Computed values

orthorhombic TiGeSi (110) surface (F222), thickness t = 8.5 Å by LDA → work function 4.12 eV
TaSi2C3 (P3m1), (11-20) surface, 9.5 Å film by LDA → work function 4.29 eV
tetragonal CoNiCdGe (110) surface (P4mm), thickness t = 8.0 Å by PBEsol → work function 4.57 eV
GeSb2STe3, neutral Sb vacancy (site 2 of 2) in a sheet, 28-atom cell by PBEsol (remark: doubtful) → work function 5.25 eV
silicon(IV) oxide (SiO2), film with its surfaces parallel to the (100) planes, thickness ≈ 8 Å, Se substituted for the outermost O by PBE (remark: doubtful) → work function 3.54 eV
Bi2InSbS2Te4, neutral Bi-on-S antisite (next to 3 Bi, 2 In and 1 Sb) in a sheet, 20-atom cell by PBEsol (remark: doubtful) → work function 5.01 eV
B20 PtAl (001) surface (P2_13), thickness t = 7.3 Å by PBE → work function 4.59 eV
Sc2Al, film with its surfaces parallel to the (10-10) planes, thickness ≈ 13 Å, Li substituted for the outermost Sc by PBE → work function 3.89 eV
L11 NiCu (10-10) surface, thickness t = 5.0 Å by RPBE (remark: doubtful) → work function 4.53 eV
rhombohedral Ti2CO (11-20) surface (R-3m), thickness t = 6.0 Å by PBEsol → work function 3.50 eV
hexagonal Mg3Au (0001) surface (P6_3/mmc), thickness t = 12.8 Å by PBE → work function 3.32 eV
tetragonal platinous sulfide (PtS) (P4_2/mmc), (101) slab, thickness t = 6.0 Å by r²SCAN → work function 5.77 eV
TaN (P-62m), (10-10) surface, 7.5 Å film by PBEsol → work function 4.40 eV [observed: TaN (phase not stated): work function 4.3 eV (film, approximate, gate metal)]
PdSb2 (C2/c), (001) surface, 15.0 Å film by HSE03 → work function 4.65 eV
TiCoNi2Al2 (Amm2), (010) surface, 8.1 Å film by PBEsol → work function 4.59 eV
hexagonal ordered Hf0.5Zr0.5N (11-20) surface (P-6m2), thickness t = 4.7 Å by PBEsol → work function 3.73 eV
Co2NiSi6 (Immm), (100) surface, 7.6 Å film by PBE → work function 4.98 eV
monoclinic bismuth antimonide (BiSb) (P2_1/m), (010) slab, thickness t = 13.4 Å by LAK → work function 4.05 eV
dhcp aluminium (0001) surface (P6_3/mmc), thickness t = 7.0 Å by PW91 → work function 3.95 eV [observed: Al (Fm-3m): work function 4.28 eV (clean metal electrode)]
trigonal Co2Ni (0001) surface (P-3m1), thickness t = 6.0 Å by vdW-DF2 → work function 5.08 eV
tetragonal RuNiAl2 (110) surface (P4/mmm), thickness t = 10.5 Å by PBEsol → work function 4.88 eV
monoclinic TiSbSe2Te2 (Pm), 2D sheet, 2-layer by LDA+SOC (remark: doubtful) → work function 5.38 eV
rhombohedral carbon (C) (R-3m), 2D sheet, 3-layer by rev-vdW-DF2 (remark: doubtful) → work function 4.44 eV [observed: C (graphene, P63/mmc): work function 4.6 eV (monolayer)]
1T-NbS2 (P-3m1), sheet, 1 layer by PBEsol → work function 5.40 eV
tungsten(IV) oxide (WO2), film with its surfaces parallel to the (100) planes, thickness ≈ 10 Å, S substituted for the outermost O by PBEsol → work function 4.79 eV
InAlSTe2, iodine replacing tellurium (6-fold site) in a sheet, 25% I-doped by r²SCAN (remark: doubtful) → work function 5.14 eV
HgSnN2 (P3m1), (11-20) surface, 3.5 Å film by LDA (remark: doubtful) → work function 5.31 eV
cubic Li2AuGa (110) surface (F-43m), thickness t = 8.7 Å by PBE+rVV10L → work function 3.95 eV
6R-tantalum(IV) selenide, 2D sheet, 4-layer by PBE (remark: doubtful) → work function 5.37 eV [observed: TaSe2 (P63/mmc): work function 5.5 eV (film, 4 layers, in-situ ultraviolet photoemission)]
orthorhombic ordered W0.5Mo0.5O2 (010) surface (Cmmm), thickness t = 14.0 Å by PBE → work function 5.33 eV
Heusler TiFe2Sn (110) surface (Fm-3m), thickness t = 4.2 Å by PBEsol (remark: doubtful) → work function 4.18 eV
ScSbSeTe2 (R3m), sheet, 3 layers by LDA (remark: doubtful) → work function 4.08 eV